{"formula": "w-boron arsenide", "xc": "PBEsol+D3", "calculated minimum vertical band gap [eV]": 2.231, "measured": "BAs (zinc blende, F-43m): smallest direct gap 4.12 eV (300 K, spectroscopic ellipsometry)"}
{"formula": "AgCuZn4", "sg": "P4/mmm, No. 123", "xc": "DFT (LDA)", "lowest optical-branch frequency at the BZ center (negative for an imaginary mode) [1/cm]": 94.24}
{"formula": "BIn2Ir2", "sg": "Immm, No. 71", "xc": "DFT (PBEsol)", "mean density of states in a window of roughly ±0.2 eV centred on EF [states/eV per atom]": 0.322, "GH [GPa]": 70.73, "Hill-averaged Young's modulus [GPa]": 186.2, "ν (Hill average)": 0.316, "aggregate compressional wave velocity VP [km s⁻¹]": 4.458, "transverse sound velocity vt of the polycrystalline aggregate [km s⁻¹]": 2.312}
{"formula": "Bi2MgNi2Y", "sg": "P-3m1, No. 164", "xc": "PET-OMat-S (machine-learned potential)", "lowest optical-branch frequency at the BZ center (negative for an imaginary mode) [1/cm]": 55.33}
{"formula": "Mn8CN", "sg": "Fm-3m", "xc": "DFT (PBEsol)", "remark": "doubtful", "B0 [GPa]": 242}
{"formula": "AgCd2GaO4", "sg": "I-42m", "xc": "hybrid DFT (HSE06)", "remark": "doubtful", "calculated minimum vertical band gap [eV]": 1.257}
{"formula": "AgCdY2", "sg": "P4/mmm, No. 123", "case": "+2.4% biaxial strain in the (001) plane", "xc": "mBEEF", "average volume per atom [Å3/atom]": 25.8}
{"formula": "AlMoNi2", "sg": "P4/mmm, No. 123", "case": "on the lattice of MoRu2Al", "xc": "DFT (LDA)", "mean density of states in a window of roughly ±0.2 eV centred on EF [states/eV per atom]": 1.053, "average Fermi velocity [10⁵ m/s]": 3.242}
{"formula": "NaLiTe", "sg": "F-43m", "xc": "DFT (r2SCAN)", "average volume per atom [Å3/atom]": 27.8, "measured": "NaLiTe (Pnma): volume 25.07 Å³/atom (diffraction)"}
{"formula": "CdSeSn", "sg": "P3m1, No. 156", "xc": "HISS", "B0 [GPa]": 44}
{"formula": "Be2HgS4Zn", "sg": "P-42m, No. 111", "xc": "DFT (PBEsol)", "remark": "without LO-TO splitting", "ω_max(Γ) [1/cm]": 539}
{"formula": "KAlS2", "sg": "C2/c", "xc": "PBEsol+SOC", "electron effective mass [m₀]": 0.33}
{"formula": "CaCdHN", "sg": "P63mc, No. 186", "xc": "SevenNet-0 (machine-learned potential)", "GH [GPa]": 23.03, "Hill-averaged Young's modulus [GPa]": 60.27, "elastic stiffness constant C11 [GPa]": 119.7, "elastic stiffness constant C12 [GPa]": 38.34, "elastic stiffness constant C13 [GPa]": 31.84, "elastic stiffness constant C33 [GPa]": 59.17}
{"formula": "V2SiGe", "sg": "P21", "xc": "DFT (LDA)", "calculated band-gap energy [eV]": 0.00}
{"formula": "As4In5Sb", "sg": "R3m, No. 160", "case": "+0.75% uniaxial strain along [11-20]", "xc": "PET-MAD-S 1.6 (machine-learned potential)", "average volume per atom [Å3/atom]": 29.7}
{"formula": "tetradymite (Bi2STe2)", "sg": "R-3m, No. 166", "case": "-1% uniaxial strain along [11-20]", "xc": "r2SCAN+rVV10", "lowest optical-branch frequency at the BZ center (negative for an imaginary mode) [1/cm]": 36.12}